Crystal  Space group  System  measured  Method  Remark  Result
KMnS₂  No. 15  -  -  hybrid DFT (HSE06)  -  maximum spin magnetic moment on a single atom 2.103 Bohr magnetons
H₂CrO₂  No. 36  -  -  HSEsol  not the ground state  maximum spin magnetic moment on a single atom 3.068 Bohr magnetons
Cs₂MnS₂  No. 72  -  -  DFT (PBEsol)  -  maximum spin magnetic moment on a single atom 4.155 Bohr magnetons
rutile MnF2  P42/mnm  neutral H interstitial, 24-atom cell  -  r2SCAN+rVV10  doubtful  maximum spin magnetic moment on a single atom 4.202 Bohr magnetons
H2CuSO5  P-1  sheet, 2 layers  -  r2SCAN+rVV10  -  maximum spin magnetic moment on a single atom 0.686 Bohr magnetons
spinel MgCr₂O₄  -  -  ordered moment 2.63 μB (for Cr, 4.2 K)  DFT (PBEsol)  not the ground state  maximum spin magnetic moment on a single atom 2.835 Bohr magnetons
CrSBr  Pmmn  sheet, 1 layer  -  DFT-LDA  -  maximum spin magnetic moment on a single atom 3.202 Bohr magnetons
GeCrTe₃  -  two-dimensional structure  -  hybrid DFT (HSE06)  -  maximum spin magnetic moment on a single atom 3.338 Bohr magnetons
FeNi₃O₄  No. 221  -  -  revTPSS  not the ground state  maximum spin magnetic moment on a single atom 3.806 Bohr magnetons
GdYAl₂O₆  No. 155  -  -  PW91  -  maximum spin magnetic moment on a single atom 6.919 Bohr magnetons
Cu₂CoSnS₄  No. 121  -  -  PBE+U  -  maximum spin magnetic moment on a single atom 2.578 Bohr magnetons
Ge18Si23P  Cm  -  -  DFT (PBEsol)  doubtful  maximum spin magnetic moment on a single atom 0.014 Bohr magnetons
FePd  No. 166  (112̄0) surface plane, thickness t = 8.2 Å  -  DFT (PBE)  doubtful: differences from other cells or methods may come from unequal k-meshes, smearings or other settings  maximum spin magnetic moment on a single atom 3.024 Bohr magnetons
VCr₂O₆  No. 136  -  -  DFT (PBEsol)  -  maximum spin magnetic moment on a single atom 2.211 Bohr magnetons
FeAlF₅  No. 71  -  -  DFT (PBEsol)  -  maximum spin magnetic moment on a single atom 3.563 Bohr magnetons
KMgP  No. 129  neutral v_K defect, supercell of 24 atoms  -  DFT (r2SCAN)  -  maximum spin magnetic moment on a single atom 0.106 Bohr magnetons
Ruddlesden-Popper Sr₂MnO₄  -  (001) surface plane, thickness t = 12.5 Å  -  DFT (PBE)  not the ground state  maximum spin magnetic moment on a single atom 2.635 Bohr magnetons
EuLuHgCd  No. 119  -  -  DFT (PBE)  -  maximum spin magnetic moment on a single atom 6.552 Bohr magnetons; excess enthalpy over a mechanical mixture of Fm3̄m Eu₂HgCd and Fm3̄m Lu₂HgCd 34.83 meV atom⁻¹
HgZnSeTe  No. 156  neutral Hgᵢ defect, supercell of 36 atoms  -  HSEsol  -  maximum spin magnetic moment on a single atom 0.000 Bohr magnetons
SiO₂  No. 182  Al_Si defect, on 1 of 12 sublattice sites  -  DFT (PBEsol)  doubtful: the cell's symmetry or starting geometry may have kept it from a lower structure  maximum spin magnetic moment on a single atom 0.144 Bohr magnetons
spinel CdCr₂S₄  -  -  ordered moment 3 μB (normal cubic spinel, single crystal, for Cr, 2 K, SQUID magnetometry)  BLYP  -  maximum spin magnetic moment on a single atom 3.050 Bohr magnetons
Ba₂SrTi₃O₉  No. 6  N_O defect (site 1 of 9), 11.1% N doping  -  DFT (PBE)  doubtful  maximum spin magnetic moment on a single atom 0.603 Bohr magnetons
CuCrS₂  No. 160  (112̄0) surface plane, thickness t = 7.0 Å  -  LDA+U  -  maximum spin magnetic moment on a single atom 3.214 Bohr magnetons
Ga2Te2S  Cc  neutral Ga vacancy (next to 1 S and 3 Te), 40-atom cell  -  DFT (r2SCAN)  -  maximum spin magnetic moment on a single atom 0.149 Bohr magnetons